Calculated properties

HSE12s predicts that L12 TiNi3 has a calculated E_gap of 0.0 eV.
r2SCAN meta-GGA predicts that Mn3PtN (space group P-4m2, #115) has an elastic stiffness coefficient c33 of 260.2 GPa, an elastic stiffness coefficient c44 of 88.50 GPa, a highest spin moment of any atom of 3.460 μ_B, a M_orb for the most magnetic atomic species of 0.014 μ_B, a ν_VRH of 0.262 and a speed of sound (longitudinal, polycrystalline) of 4.960 km/s.
HSE06 hybrid DFT predicts that Y2ZnHfO6 (space group C2/m, #12) has a calculated direct gap Eg,dir of 5.566 eV.
PET-OMAD-S (machine-learned potential) gives Li2ZnSi (space group F-43m, #216) a mean atomic volume of 13 Å^3/atom. Experimentally, Li2ZnSi (P-3m1) has a volume of 16.06 Å³/atom (diffraction).
r2SCAN meta-GGA gives ScRh4In3 (space group Pmmm, #47) (under uniaxial strain of -3% in the [010] direction) a lattice parameter along the a axis of 3.429 Å, a lattice parameter b of 4.293 Å, a unit-cell parameter c of 8.888 Å, a ρ of 10.17 g/cm³, an average nearest-neighbor distance ⟨dNN⟩ of 2.747 Å and a shortest bond length from Rh to its first coordination sphere of 2.747 Å.
DFT (PBEsol) predicts that Ru7Sn3 (space group C2/m) has a mean atomic volume of 15 Å^3/atom.
r2SCAN meta-GGA predicts that Cu7Si2 (space group P-3m1, #164) (at 3 gigapascals) has a lattice parameter along the a axis of 4.014 Å, a unit-cell parameter c of 7.397 Å, a ρ of 8.061 g/cm³, an average nearest-neighbor distance ⟨dNN⟩ of 2.421 Å, a shortest bond length from Cu to its first coordination sphere of 2.391 Å and a longest center-to-vertex distance in the Cu coordination polyhedron of 2.872 Å.
DFT (PBEsol) predicts that UIr2Ge2 (space group I4/mmm) (+1% biaxial strain in the (001) plane) (remark: not the ground state) has a mean atomic volume of 17 Å^3/atom.
HSE06 hybrid DFT gives Co4Pt5Cu (space group P4/mmm, #123) ((001) biaxial strain, ε = +2%) a magnetic moment per atom of 1.0 μB per atom.
DFT (PBEsol) gives Nb2In (space group I4/mmm) a density of electronic states g(E) within roughly 0.2 eV on either side of the Fermi level of 0.889 states/eV per atom, a Fermi-surface average of vF of 3.302 10⁵ m/s, a G_VRH of 67.03 GPa, a Hill-averaged Young's modulus of 174.2 GPa, an elastic stiffness coefficient c11 of 213.3 GPa and an elastic stiffness coefficient c12 of 146.5 GPa.
HSE06 hybrid DFT gives Y5AgSe8 (space group I-4) (+3.38% shear strain between [001] and [100]) a strong optical absorption onset E_onset at 10 μm⁻¹ of 2.962 eV, a R(589 nm) of 26.88 %, an index of refraction at 589 nm of 3.154, an extinction coefficient at 589 nm of 0.000, an index of refraction at 193 nm of 1.952 and an extinction coefficient at 193 nm of 1.992.
PET-OMat-S (machine-learned potential) predicts that Ru5Rh3 (space group Im-3m, #229) (remark: without LO-TO splitting) has a highest optical phonon frequency at Γ of 215 1/cm.